First-principles data

DFT-PBEsol predicts that SnSiO4 [Cmmm] (+6.75% shear strain between [100] and [010]) (remark: without LO-TO splitting) has an ω_max(Γ) of 820 cm^-1.
PBE+D3(BJ) predicts that HfSnS4 [P-3m1] (remark: without LO-TO splitting) has an ω_max(Γ) of 353 cm^-1.
r²SCAN+D3(BJ) predicts that MgZnO2 [Pmc21] (remark: without LO-TO splitting) has an ω_max(Γ) of 566 cm^-1.
PBEsol+D3(BJ) predicts that Cd2SSe [P-6m2] (remark: without LO-TO splitting) has an ω_max(Γ) of 228 cm^-1.
PET-OMat-S (machine-learned potential) gives In4PAs3 [P3m1] (remark: without LO-TO splitting) an ω_max(Γ) of 292 cm^-1.
PET-OMAD-S (machine-learned potential) predicts that Sn6SiC5 [Cm] (remark: without LO-TO splitting) has an ω_max(Γ) of 1577 cm^-1.
PET-OMat-S (machine-learned potential) gives AgPd2Ge [Fm-3m] (remark: without LO-TO splitting) an ω_max(Γ) of 171 cm^-1.
DFT (r2SCAN) gives cubic K2TeCl6 [Fm-3m] (remark: without LO-TO splitting) an ω_max(Γ) of 300 cm^-1. Experimentally, K2TeCl6 (phase not stated) has a highest zone-centre phonon of 301 cm⁻¹ (Raman-active A1g Te-Cl stretch, IR and Raman).
PW91 gives 2H-Ge (remark: without LO-TO splitting) an ω_max(Γ) of 277 cm^-1. Experiment gives Ge (P63/mmc) a highest zone-centre phonon of 299 cm⁻¹ (4-layer polytype, powder, Raman).
DFT-PBEsol predicts that beta-PbF2 (+3% biaxial strain in the (111) plane, other dimensions held) (remark: without LO-TO splitting) has an ω_max(Γ) of 230 cm^-1. In experiments on unstrained PbF2 (Fm-3m), the highest zone-centre phonon is 257 cm⁻¹ (300 K, Raman scattering).
PET-OMat-S (machine-learned potential) gives Cr2P [I4_1/amd] (remark: without LO-TO splitting) an ω_max(Γ) of 349 cm^-1.
DFT (LDA) gives CsSrF3 [Pm-3m] (remark: without LO-TO splitting) an ω_max(Γ) of 391 cm^-1.
DFT-PBEsol gives MnNi2Si [Fm-3m] (remark: without LO-TO splitting) an ω_max(Γ) of 290 cm^-1.
DFT-PBEsol predicts that NbN [P6_3/mmc] (on the lattice of HfN) (remark: without LO-TO splitting) has an ω_max(Γ) of 609 cm^-1.
PET-OMat-S+D3(BJ) (machine-learned potential) gives a sheet of WMoS4 (+0.8% uniaxial strain along a shortest lattice vector) (remark: without LO-TO splitting) an ω_max(Γ) of 453 cm^-1.
PET-OMat-S+D3(BJ) (machine-learned potential) gives ZnGaAlSe4 [I-4] (remark: without LO-TO splitting) an ω_max(Γ) of 372 cm^-1.
PET-MAD-S 1.6+D3(BJ) (machine-learned potential) gives a sheet of ZrSe2 (+6% uniaxial strain in its plane, at right angles to a shortest lattice vector, other dimensions held) (remark: without LO-TO splitting) an ω_max(Γ) of 240 cm^-1.
DFT-PBE predicts that K2NaFeF6 [Fm-3m] (remark: without LO-TO splitting) has an ω_max(Γ) of 508 cm^-1.
BLYP predicts that a sheet of WAsBr (+1% biaxial strain in its plane) (remark: without LO-TO splitting) has an ω_max(Γ) of 242 cm^-1.
MACE-MPA-0 (machine-learned potential) gives Al3P2As [P3m1] (remark: without LO-TO splitting) an ω_max(Γ) of 430 cm^-1.
DFT-PBE gives ZrGa2-type TiAl2 (+2.4% uniaxial strain along [100]) (remark: without LO-TO splitting) an ω_max(Γ) of 346 cm^-1.
AM05 predicts that S [P3_221] (remark: doubtful: it relaxed to a cell whose proportions differ from the given one's by over 8%; without LO-TO splitting) has an ω_max(Γ) of 488 cm^-1. In the lab, S (orthorhombic S8, Fddd) shows a highest zone-centre phonon of 470 cm⁻¹ (powder, Raman).
DFT (r2SCAN) predicts that SnGe [Pmma] (remark: without LO-TO splitting) has an ω_max(Γ) of 239 cm^-1.
PET-OMat-S (machine-learned potential) gives ZrTaCSi [R3m] (remark: without LO-TO splitting) an ω_max(Γ) of 619 cm^-1.
rigid-ion Morse (force field) gives cubic SrTiO3 [Pm-3m] (+2% uniaxial strain along [001], other dimensions held) (remark: without LO-TO splitting) an ω_max(Γ) of 676 cm^-1. Experimentally, unstrained SrTiO3 (cubic perovskite, Pm-3m) has a highest zone-centre phonon of 546 cm⁻¹ (earlier experimental reports).
PET-MAD-S 1.6 (machine-learned potential) gives a sheet of Ge2CO2 (+1.5% biaxial strain in its plane) (remark: without LO-TO splitting) an ω_max(Γ) of 816 cm^-1.
DFT-PBEsol gives PtCoAl2 [P4/mmm] (remark: without LO-TO splitting) an ω_max(Γ) of 418 cm^-1.
MACE-MPA-0 (machine-learned potential) predicts that Ga2AlAs3 [Cm] (remark: without LO-TO splitting) has an ω_max(Γ) of 329 cm^-1.
MACE-MPA-0 (machine-learned potential) gives RbGeBrI2 [Cm] (remark: without LO-TO splitting) an ω_max(Γ) of 180 cm^-1.
PBE+D3 gives rock-salt CsCl [Fm-3m] (remark: doubtful; without LO-TO splitting) an ω_max(Γ) of 105 cm^-1. In experiments on CsCl (Pm-3m), the highest zone-centre phonon is 101 cm⁻¹ (film, far-infrared transmission).
SevenNet-0 (machine-learned potential) gives AlNi [R-3m] (remark: without LO-TO splitting) an ω_max(Γ) of 349 cm^-1.
DFT-PBE predicts that Ga2PAs [R3m] (on the lattice of In2PAs) (remark: without LO-TO splitting) has an ω_max(Γ) of 254 cm^-1.